Simulation summary

Compound, Space group, Case, Theory, V/N [A^3/atom], observed
RbAuSeSO8, "P1, No. 1", -, LDA, 14.2, -
Sc2CSb, P63/mmc, -, r2SCAN, 18.0, -
GeSi2, P-3m1, at 1 GPa, Tersoff (force field), 20.6, -
Na2Li2CaP2, "R-3m, No. 166", -, PBEsol, 19.2, -
LiCaCO3F, "P-6m2, No. 187", -, PBEsol, 12.9, -
Cu2As, "Fm-3m, No. 225", -, GAM, 16.3, Cu2As (P4/nmm): volume 14.21 Å³/atom (diffraction)
TiInSeS, "R3m, No. 160", -, r²SCAN+SOC, 22.2, -
Zr2SbS, "R3m, No. 160", -, r2SCAN, 20.9, -
Si3Sb4, Fd-3m, -, PBEsol+D3(BJ), 24.8, -
BaAu2InSn, "I-4m2, No. 119", -, r²SCAN+SOC, 26.1, -
CsRbLi4BiSb, "Pmm2, No. 25", -, r2SCAN, 31.8, -
Ag2Pd2SnSb, "P4mm, No. 99", -, HSE06, 18.8, -
Zr2N2Te, "P6_3/mmc, No. 194", -, revTPSS, 16.6, -
1T-titanium diselenide, -, -, LDA, 19.8, volume 21.80 Å³/atom (diffraction)
Ag3SbSe3, "R3c, No. 161", -, r2SCAN, 25.1, -
ordered In0.75Ga0.25P0.75As0.25, "Cm, No. 8", -2.4% (001) biaxial strain, PET-MAD-S 1.6 (machine-learned potential), 24.3, -
NaAlS2, "I-4m2, No. 119", -, MACE-MPA-0 (machine-learned potential), 20.6, -
ordered PdIn0.25Ga0.75Sn, "P-43m, No. 215", -, PET-OMat-S (machine-learned potential), 21.4, -
Cd4PbS4Se, R3m, -, PET-MAD-S 1.6 (machine-learned potential), 27.6, -
Sc3CoPd2Ag3Zn3, "Imm2, No. 44", -, HSE12s, 16.9, -
HfIn3, "Fmmm, No. 69", -, r²SCAN+SOC, 22.0, -
TiCl3, R-3, at 3 GPa, r²SCAN+D3(BJ), 20.5, TiCl3 (R-3) at ambient pressure: volume 24.04 Å³/atom (diffraction)
Ag2WTe4, I-42m, -, r²SCAN+rVV10, 31.2, -
HfMoSn2S8, "C2/m, No. 12", pressurized to 0.5 GPa, HSE06, 22.9, -